Ru2CoAl3 (No. 123)
functional: r2SCAN
D_calc: 7.471 g/cm3
average nearest-neighbour interatomic distance: 2.533 Å
a-axis length: 2.940 Å
unit cell dimension c: 8.793 Å
mean bond length between the Ru site and its 14 nearest neighbours: 2.726 Å

Fr2AuCl5 (No. 123)
functional: r2SCAN
remark: doubtful: it relaxed to a cell whose proportions differ from the given one's by over 8%
atomic volume: 37 Å3/atom

IrPt2Ag (No. 47), on the lattice of IrPt2Cu
functional: PBEsol
softest optical mode frequency at q = 0 (negative if unstable): 110.5 cm-1

GdTaO4 (gadolinium tantalate) (No. 13), +1% biaxial strain in the (001) plane
functional: PBEsol
a-axis length: 5.200 Å
unit-cell parameter b: 5.528 Å
unit cell dimension c: 5.294 Å
D_calc: 8.842 g/cm3
average nearest-neighbour interatomic distance: 1.985 Å
shortest center-to-vertex distance in the Gd coordination polyhedron: 2.300 Å
observed: GdTaO4 (P2/c): a = 5.17 Å (on the paper's own axes)

FrRbCu2Te2 (No. 12)
functional: PBEsol
maximum zone-centre vibrational frequency of the computational cell: 181.3 cm-1

Ru6Zn4SiGe (C2/m)
functional: r²SCAN+SOC
heat of formation: -0.1 eV/atom

FrAgF5 (C2/m), +1% biaxial strain in the (010) plane
functional: r2SCAN
softest optical mode frequency at q = 0 (negative if unstable): 44.92 cm-1

Cu3PO4 (P-43m)
functional: PBEsol
heat of formation: -1.1 eV/atom

Ag2HgSiOTe3 (No. 8)
functional: PBEsol
remark: without LO-TO splitting
highest Γ-point phonon frequency: 945 cm-1

VOs (No. 221)
functional: BLYP
electronic density of states near the Fermi level (within about 0.2 eV): 1.534 states/eV per atom
avg. Fermi velocity v_F: 3.431 10⁵ m/s

SrGa2 (P6/mmm)
functional: PBEsol
ρ(300 K): 31 μΩ-cm

Ti2Pt3Ga (No. 123)
functional: MACE-MPA-0 (machine-learned potential)
softest optical mode frequency at q = 0 (negative if unstable): 59.39 cm-1